1. PbVZr (I4/mmm), at the lattice parameters of ZrVSb: DFT (PBEsol) density of states within about 0.2 eV of the Fermi level 0.692 states/eV per atom
2. GaLa2Te (R-3m): r2SCAN meta-GGA lattice constant a 4.380 Å, lattice constant c 23.84 Å, density 5.977 g/cm³, mean distance to the nearest neighbour 3.189 Å
3. ZnTe (P6_422), -1.6% [1-100] uniaxial strain: bond-order (force field) (remark: doubtful: it relaxed to a cell whose proportions differ from the given one's by over 8%) volume 24.5 Å³ per atom; vs experimental value: unstrained ZnTe (F-43m): volume = 28.22 Å³/atom (diffraction)
4. L12 Cu3Pt, (001) in-plane biaxial strain of +2.4%: r2SCAN meta-GGA lowest optical phonon at the zone centre (negative if imaginary) 125.8 cm⁻¹
5. Sn2F3Br (Cmcm): PET-MAD-S 1.6 (machine-learned potential) (remark: without LO-TO splitting) highest zone-center phonon 413 cm⁻¹
6. GaZnAsS (R3m): HISS calculated band gap 2.40 eV
7. Ir5Co (P4/mmm): DFT (PBEsol) elastic constant C13 237.3 GPa, elastic constant C33 550.3 GPa, elastic constant C44 262.9 GPa, largest spin moment on one atom 1.284 μB, Poisson's ratio (Hill average) 0.239, longitudinal speed of sound in a polycrystal 5.570 km/s
8. NbMg2N3 (C2/c): HISS+SOC calculated smallest direct gap 3.544 eV